DFT results

hexagonal lithium metaphosphate (LiPO3) [P64] by r2SCAN+rVV10 → atomic volume 18 A^3/atom; vs experiment: LiPO3 (P21/c): volume 11.91 Å³/atom (diffraction)
cubic SrTl3 [Pm-3m] by PBE → atomic volume 32 A^3/atom